Q: What does r²SCAN give for C15 Rh2Y?
A: The atomic volume is 17.6 Å3/atom.
Experiment gives it a volume of 17.29 Å³/atom (diffraction).

Task: estimate the r²SCAN result for O6ReSr2Zn (space group I4/m).
Answer: Re-site μ_spin magnitude (incl. SOC) 0.42 Bohr magnetons and total spin moment M_spin with spin–orbit coupling (SOC) 0.95 μB per formula unit

Task: estimate the r²SCAN result for Ba3Ni2Zn4 (space group C2/m).
Answer: real part of the dielectric function at 633 nm -6.9 and imaginary dielectric function ε2(633 nm) 14

Q: What does r²SCAN give for CSi3Tb5 (space group P63/mcm)?
A: The imaginary part of the interband dielectric function at 3 eV is 11 and the imaginary part of the interband dielectric function at 5 eV is 10.